Computed values

According to r2SCAN, Cr1 O2 Pd1 in R-3m, #166 has a calculated Eg of 0.00 eV. Experiment gives it a band gap of 0 eV (a metal, no gap).
According to HSE06, Be1 Cu1 Li1 S4 Sn1 in Pc, #7 has a calculated Eg of 2.65 eV.